Computed values

| Formula | Space group | Case | Functional | Remark | Result | experiment |
|---|---|---|---|---|---|---|
| orthorhombic CS2 | Cmce, no. 64 | pressurized to 0.5 GPa | DFT-LDA | doubtful: it relaxed to a cell whose proportions differ from the given one's by over 8% | volume 21.0 Å³ per atom | - |
| RuB | P-6m2 | at 6 GPa | DFT-LDA | - | volume 9.6 Å³ per atom | - |
| triclinic C16H10ZnN4O2 | P-1, no. 2 | - | rVV10 | - | energy of formation -0.17 eV per atom | - |
| IrAl8 | I4/mmm | -2.25% biaxial strain in the (110) plane | SCAN | - | density of states within about 0.2 eV of the Fermi level 0.405 states/eV per atom | - |
| hexagonal YAuO2 | P63/mmc, no. 194 | ε_[11-20] = -1.5%, uniaxial | SCAN | - | volume 16.3 Å³ per atom | - |
| hexagonal Mg2RuGa | P63/mmc, no. 194 | - | DFT-LDA | - | calculated band gap 0.00 eV | - |
| TaNb6WC4 | P3m1 | +0.5% biaxial strain in the (0001) plane | PBEsol+DMFT | - | largest lasting moment of a d shell in the paramagnet 0.084 μB; largest instantaneous moment of a d shell 1.687 μB; mass enhancement of the quasiparticles 1.064 | - |
| triclinic HgZn2Cd2STe4 | P1, no. 1 | ordered, space group P1, 56% unlike pairs | PET-OMat-S (machine-learned potential) | - | volume 31.3 Å³ per atom | - |
| K3SiBr7 | P4/mbm | - | HSE06@PBE | - | calculated smallest direct gap 2.983 eV | - |
| delafossite AgAlO2 | R-3m, no. 166 | ε_[11-20] = -0.75%, uniaxial | DFT (r2SCAN) | - | calculated smallest direct gap 3.312 eV | - |
| Pb3CdSnS5 | R3m | - | DFT (PBEsol) | doubtful: the gap is so narrow that the bands may be inverted | hole mass (harmonic mean over directions) 0.203 m_e | - |
| Zr6O3N | R-3 | - | DFT (r2SCAN) | - | volume 14.4 Å³ per atom | - |
| triclinic Li7Sn | P-1, no. 2 | - | DFT (PBEsol) | - | bulk modulus 20 GPa | - |
| monoclinic C3H3BrN2O3 | P21/m, no. 11 | (100)-plane biaxial strain: +1%, cell clamped out of plane | r2SCAN+D3(BJ) | doubtful | hole mass (harmonic mean over directions) 2.889 m_e | - |
| MgAgGaSe3 | Cm | - | DFT (r2SCAN) | - | bulk modulus 54 GPa | - |
| monoclinic C6H3I3 | C2/c, no. 15 | - | M06-2X | - | calculated smallest direct gap 6.164 eV | - |
| rhombohedral SiCl3 | R-3, no. 148 | - | r2SCAN+D3(BJ) | - | onset of strong absorption (10 per μm) 5.721 eV; reflectance at 589 nm 7.595 %; refractive index at 589 nm 1.761; extinction coefficient at 589 nm 0.000; refractive index at 193 nm 1.866; extinction coefficient at 193 nm 0.441 | - |
| tetragonal RbLiCdSe2 | I-4m2, no. 119 | - | SevenNet-0 (machine-learned potential) | - | bulk modulus 17 GPa | - |
| L10 NiFe | P4/mmm, no. 123 | +2.25% uniaxial deformation along [110], cell otherwise fixed | DFT (PBEsol) | - | net moment 1.60 μB per atom | unstrained NiFe (alloy, Fm-3m): saturation moment per atom 1.64 μB (magnetic induction) |
| rhombohedral In3GaN4 | R-3m, no. 166 | - | hybrid DFT (HSE06) | - | calculated smallest direct gap 1.536 eV | - |
| ZrNiSi2 | Cmcm | - | r2SCAN+rVV10 | - | calculated band gap 0.00 eV | - |
| orthorhombic ZrNb3Si2 | Fmm2, no. 42 | (010) in-plane biaxial strain of -1% | PBEsol+DMFT | - | largest lasting moment of a d shell in the paramagnet 0.117 μB; largest instantaneous moment of a d shell 1.744 μB; mass enhancement of the quasiparticles 1.083 | - |
| TiS2O6 | P-3m1 | - | DFT-LDA | - | volume 13.0 Å³ per atom | - |
| Hf2NbMo3 | R-3m | - | PET-MAD-S 1.6 (machine-learned potential) | - | energy of formation -0.13 eV per atom | - |
| tetragonal Ag2AlGaS4 | I-4, no. 82 | - | PET-MAD-S 1.6+D3(BJ) (machine-learned potential) | - | lowest optical phonon at the zone centre (negative if imaginary) 39.21 cm⁻¹ | - |
| tetragonal FePt6Zn | P4/mmm, no. 123 | - | vdW-DF-C09 | - | net moment 0.50 μB per atom | - |
| rhombohedral HgTl4P4Te | R3m, no. 160 | - | MACE-MPA-0 (machine-learned potential) | - | elastic constant C44 4.31 GPa; Poisson's ratio (Hill average) 0.420; longitudinal speed of sound in a polycrystal 2.878 km/s; transverse speed of sound in a polycrystal 1.066 km/s; elastic Debye temperature 116.7 K | - |
| orthorhombic Mg3HfTi2Ag6 | Cmmm, no. 65 | ε_[100] = -1%, uniaxial | MACE-MPA-0 (machine-learned potential) | doubtful: it relaxed to a cell whose proportions differ from the given one's by over 8% | energy relative to the unstrained cell 0.371 meV/atom; uniaxial stress, positive in tension -0.648 GPa | - |
| monoclinic C7H4Cl2O | P21, no. 4 | (001) in-plane biaxial strain of -3% | r2SCAN+D3(BJ) | - | energy relative to the unstrained cell 0.971 meV/atom; mean in-plane stress, positive in tension -0.464 GPa | - |
| orthorhombic La3Li2Sn2 | Immm, no. 71 | - | PET-MAD-S 1.6 (machine-learned potential) | - | volume 28.9 Å³ per atom | - |
| rhombohedral La4Ti3O12 | R-3, no. 148 | - | DFT (PBEsol) | - | volume 12.1 Å³ per atom | volume 12.33 Å³/atom (diffraction) |
| MnTiSb2 | P-3m1 | spins parallel | DFT (PBEsol) | - | lattice constant a 3.915 Å; lattice constant c 6.034 Å; density 7.180 g/cm³; mean distance to the nearest neighbour 2.689 Å | - |